Simulation summary

- KPd2As2 in P4/mmm: PBE+U volume 21.1 Å³ per atom
- orthorhombic Bi₄Cd₂GaTa in Pmm2, no. 25: PBEsol formation energy 0.47 eV per atom
- tetragonal ClCu₂N in P4̄m2, no. 115: PBE density of states within about 0.2 eV of the Fermi level 0.463 states/eV per atom, mean Fermi velocity 3.536 10⁵ m/s
- orthorhombic Mo₃NbS₈ in Imm2, no. 44, under uniaxial strain of -2.4% in the [100] direction: LDA energy relative to the unstrained cell 7.204 meV/atom, uniaxial stress, positive in tension -5.659 GPa
- SrZrO3 in Pm-3m, at 5 GPa: BLYP Poisson's ratio (Hill average) 0.266, longitudinal speed of sound in a polycrystal 7.454 km/s, transverse speed of sound in a polycrystal 4.206 km/s, elastic Debye temperature 572.2 K [measured: SrZrO3 (Pnma) at ambient pressure: Poisson's ratio = 0.25]
- HfTa3Si4 in Pmmn: PBE calculated band gap 0.00 eV
- tetragonal AsCuTe₂ in P4̄m2, no. 115: MS2 density of states within about 0.2 eV of the Fermi level 0.294 states/eV per atom, mean Fermi velocity 4.176 10⁵ m/s
- hexagonal PPbSr in P6̄m2, no. 187: PBE volume 29.9 Å³ per atom
- orthorhombic CdPb₃S₄ in Pmmm, no. 47, (001) biaxial strain, ε = +1%: r2SCAN volume 25.4 Å³ per atom
- tetragonal indium monotelluride in I4/mcm, no. 140: r2SCAN volume 33.3 Å³ per atom [measured: InTe (Fm-3m): volume = 29.22 Å³/atom (diffraction)]
- SSeSnZn, sheet, lattice parameters set to SnCdSSe values: PBE (remark: doubtful) ionization potential 5.38 eV
- WZ aluminum arsenide: PBEsol elastic constant C33 146.8 GPa, elastic constant C44 31.01 GPa, Poisson's ratio (Hill average) 0.276, Vickers hardness (empirical estimate) 5.740 GPa, longitudinal speed of sound in a polycrystal 5.772 km/s, transverse speed of sound in a polycrystal 3.209 km/s [measured: AlAs (F-43m): longitudinal speed of sound = 5.7 km/s (approximate, derived from GaAs/AlAs superlattice line frequencies with elastic model, along growth axis, Raman folded acoustic phonons); AlAs (zincblende, F-43m): Poisson's ratio = 0.26, Knoop hardness = 505 kgf/mm² (300 K)]
- tantalum ditelluride, sheet: LDA (remark: without LO-TO splitting) highest zone-center phonon frequency 209 cm⁻¹
- cubic TaTiW₂ in F4̄3m, no. 216: PBEsol elastic constant C44 80.18 GPa, Poisson's ratio (Hill average) 0.345, longitudinal speed of sound in a polycrystal 4.727 km/s, transverse speed of sound in a polycrystal 2.296 km/s, elastic Debye temperature 304.5 K
- BaGeO3 in P212121: MACE-MPA-0 (machine-learned potential) formation energy -2.44 eV per atom
- β′-AgZn: r2SCAN (remark: without LO-TO splitting) highest zone-center phonon frequency 157 cm⁻¹
- alpha-lead(II) oxide in P4/nmm, no. 129: SevenNet-0 (machine-learned potential) (remark: doubtful: it includes the strain energy of another functional's geometry) formation energy -1.15 eV per atom [measured: formation enthalpy = -219 kJ/mol (litharge, 298 K)]
- tetragonal IrNi₂ in I4/mcm, no. 140: PBE calculated band gap 0.00 eV
- TiMo2Ni9 in R3m: PBE density of states within about 0.4 eV of the Fermi level 0.876 states/eV per atom
- monoclinic AgAu₃S₂ in C2/m, no. 12: PBE volume 23.1 Å³ per atom
- orthorhombic La₂LuO₇Ta in Cmmm, no. 65: SevenNet-0+D3(BJ) (machine-learned potential) shear modulus (Hill average) 68.01 GPa, Young's modulus (Hill average) 175.4 GPa, Poisson's ratio (Hill average) 0.289, longitudinal speed of sound in a polycrystal 5.422 km/s, transverse speed of sound in a polycrystal 2.952 km/s, elastic Debye temperature 402.7 K
- monoclinic HfO₆Sr₂Ti in C2/m, no. 12: MACE-MPA-0 (machine-learned potential) bulk modulus 164 GPa
- cubic Ag₂AuIn in Fm3̄m, no. 225: MACE-MPA-0 (machine-learned potential) lowest optical phonon at the zone centre (negative if imaginary) 80.51 cm⁻¹
- orthorhombic MoNbW₂ in Cmm2, no. 35, (010) biaxial strain, ε = -3%: LDA (VWN) density of states within about 0.2 eV of the Fermi level 0.441 states/eV per atom, mean Fermi velocity 7.607 10⁵ m/s
- trigonal HfMoN₂ in P3̄m1, no. 164: PBE elastic constant C44 218.8 GPa, Poisson's ratio (Hill average) 0.227, longitudinal speed of sound in a polycrystal 6.875 km/s, transverse speed of sound in a polycrystal 4.085 km/s, elastic Debye temperature 604.9 K
- tetragonal GePb₃Se₄ in P4/mmm, no. 123: LDA shear modulus (Hill average) 35.71 GPa, Young's modulus (Hill average) 89.61 GPa, elastic constant C11 108.9 GPa, elastic constant C12 66.03 GPa, elastic constant C13 10.95 GPa, elastic constant C33 154.2 GPa
- cubic AuCdMg₂ in Fm3̄m, no. 225: PBEsol volume 18.5 Å³ per atom
- rutile titanium dioxide, (110) biaxial strain, ε = +1.5%: GFN1-xTB (tight binding) energy relative to the unstrained cell 4.555 meV/atom, mean in-plane stress, positive in tension 5.080 GPa
- LaScAl2O6 in I-42m, at 1.5 GPa: r2SCAN volume 10.1 Å³ per atom
- Gd6Pd7Ga8Al8 in Fm-3m: PBE+U formation energy -0.68 eV per atom
- ScAsSe2Te in R3m, on the lattice of ScSbSe2Te: PBE+D3(BJ) lowest optical phonon at the zone centre (negative if imaginary) 42.64 cm⁻¹
- tetragonal Ge₅N₈Si in I4̄, no. 82: PBE+D3 calculated band gap 2.01 eV